Formula & Space group & Case & Theory & Remark & Volume [Å³/atom] & experiment \\
\hline
CuGdO2 & No. 194 & external pressure of 3 GPa & PBEsol & - & 15 & - \\
Pd2Ti & No. 71 & - & PET-OMAD-S (machine-learned potential) & doubtful: it relaxed to a cell whose proportions differ from the given one's by over 8% & 15 & - \\
Cu2ZnGeSe4 & I-4 & - & TPSSh & - & 22 & Cu2ZnGeSe4 (I-42m): volume 21.73 Å³/atom (diffraction) \\
Pt2Cs4S2TeSe & No. 8 & - & PET-OMAD-S (machine-learned potential) & - & 31 & - \\
GaAlCu2Se2Te2 & No. 5 & - & HSEsol+SOC & - & 24 & - \\
Al2GaN2P & No. 156 & uniaxial [11-20] strain of -1.5% & LDA & - & 13 & - \\
Sn2C & Fm-3m & - & r2SCAN & - & 21 & - \\
MoMnF6 & No. 148 & - & r2SCAN+rVV10 & - & 13 & - \\
Ge3Si2 & No. 166 & (0001) in-plane biaxial strain of +3% & GFN1-xTB (tight binding) & - & 24 & - \\
SnV & No. 166 & - & r2SCAN & - & 18 & - \\
CuAgPt & No. 107 & - & PET-OMAD-S (machine-learned potential) & - & 14 & - \\
WMo5H6 & No. 189 & - & r2SCAN+SOC & - & 9 & - \\
YRu2GeSi & I4mm & +1% biaxial strain in the (001) plane & r2SCAN & - & 17 & - \\
BiAg3Se4 & No. 121 & - & LDA & - & 26 & - \\
NbTiN & No. 129 & - & r2SCAN+D3(BJ) & - & 13 & - \\
W5V3 & No. 229 & (110) in-plane biaxial strain of +0.75% & PBEsol & - & 15 & - \\
HfGe2 & No. 63 & uniaxial [001] strain of -1% & MACE-MPA-0 (machine-learned potential) & - & 18 & unstrained HfGe2 (Cmcm): volume 18.03 Å³/atom (diffraction) \\
ZrPtS3Te & P3m1 & +1% biaxial strain in the (0001) plane & r2SCAN+D3(BJ) & - & 23 & - \\
Lu3MgO & No. 221 & - & LAK & - & 21 & - \\
SnGaZr4N2 & No. 187 & - & r2SCAN+SOC & - & 17 & - \\
LuRb3Cl6 & No. 148 & - & r2SCAN & - & 35 & - \\
zinc-blende BeSe & No. 216 & (001) in-plane biaxial strain of +0.5% & PET-OMat-S (machine-learned potential) & - & 17 & - \\
Ga2CO & No. 166 & - & BEEF-vdW & - & 12 & - \\
scheelite-type VScO4 & No. 88 & - & r2SCAN & - & 10 & VScO4 (I41/amd): volume 11.72 Å³/atom (diffraction) \\